Calculated properties

Ca2MgBi2 [Cmc21] (at 300 K) was studied in r2SCAN+rVV10, where its κ$_{lat}$ equals 1.2 W/(m·K), its κ$_{L}$ (isotopically pure) equals 1.2 W/(m·K), its lattice thermal conductivity of a polycrystal with 100 nm grains equals 0.84 W/(m·K), its thermal diffusivity of the lattice equals 0.93 mm²/s, its volumetric specific heat at constant volume equals 1.28 MJ/(m³ K) and its mode-heat-capacity-weighted average anharmonic linewidth as a percentage of frequency equals 3.5. Within r²SCAN, Ag$_{2}$F$_{5}$ [P$\bar{1}$, #2] (temperature: 300 K) is found to have an a-axis lattice thermal conductivity of 0.89 W/(m·K), a κ$_{ph}$ ∥ b of 1.2 W/(m·K) and a lattice part of the thermal conductivity along c of 1.3 W/(m·K). Within r²SCAN, Ba$_{2}$BiAlO$_{6}$ [Fm$\bar{3}$m, #225] (temperature: 600 K) is found to have a κ$_{lat}$ of 2.8 W/(m·K), a κ$_{L}$ (isotopically pure) of 2.8 W/(m·K), a lattice thermal conductivity of a polycrystal with 100 nm grains of 2.5 W/(m·K), a thermal diffusivity of the lattice of 0.96 mm²/s, a volumetric specific heat at constant volume of 2.93 MJ/(m³ K) and a mode-heat-capacity-weighted average anharmonic linewidth as a percentage of frequency of 7.3. chalcopyrite CuAlSe$_{2}$ (temperature: 600 K) was studied in r²SCAN, where its κ$_{lat}$ equals 2.5 W/(m·K), its κ$_{L}$ (isotopically pure) equals 2.5 W/(m·K), its lattice thermal conductivity of a polycrystal with 100 nm grains equals 1.5 W/(m·K), its thermal diffusivity of the lattice equals 1.3 mm²/s, its volumetric specific heat at constant volume equals 1.87 MJ/(m³ K) and its mode-heat-capacity-weighted average anharmonic linewidth as a percentage of frequency equals 4.5. ordered Cd$_{0.5}$Zn$_{0.5}$Te [P$\bar{4}$m2, #115] (temperature: 300 K) was studied in r2SCAN+rVV10, where its κ$_{lat}$ equals 5.6 W/(m·K), its κ$_{L}$ (isotopically pure) equals 5.7 W/(m·K), its lattice thermal conductivity of a polycrystal with 100 nm grains equals 3.0 W/(m·K), its thermal diffusivity of the lattice equals 4.4 mm²/s, its volumetric specific heat at constant volume equals 1.29 MJ/(m³ K) and its mode-heat-capacity-weighted average anharmonic linewidth as a percentage of frequency equals 1.5. When Cd0.5Zn0.5Te (alloy, F-43m) is measured, the thermal conductivity is 2.473 W/(m K) (295 K, photopyroelectric diffusivity and effusivity). BaP$_{15}$ [P$\bar{1}$, #2] (temperature: 600 K) was studied in r2SCAN+rVV10 (remark: metallic, and in good metals electrons carry most of the heat; the lattice part leaves out scattering by electrons, so may be too high), where its a-axis lattice thermal conductivity equals 1.2 W/(m·K), its κ$_{ph}$ ∥ b equals 2.0 W/(m·K) and its lattice part of the thermal conductivity along c equals 0.76 W/(m·K). Within r2SCAN+U, BaMn2O3 [Immm] (at 600 K) is found to have an a-axis lattice thermal conductivity of 2.2 W/(m·K), a κ$_{ph}$ ∥ b of 2.9 W/(m·K) and a lattice part of the thermal conductivity along c of 2.4 W/(m·K). HgZn$_{2}$Se$_{3}$ [Cc, #9] (temperature: 300 K) was studied in r2SCAN+rVV10, where its κ$_{lat}$ equals 1.4 W/(m·K), its κ$_{L}$ (isotopically pure) equals 1.5 W/(m·K), its lattice thermal conductivity of a polycrystal with 100 nm grains equals 0.98 W/(m·K), its thermal diffusivity of the lattice equals 0.89 mm²/s, its volumetric specific heat at constant volume equals 1.63 MJ/(m³ K) and its mode-heat-capacity-weighted average anharmonic linewidth as a percentage of frequency equals 3.3.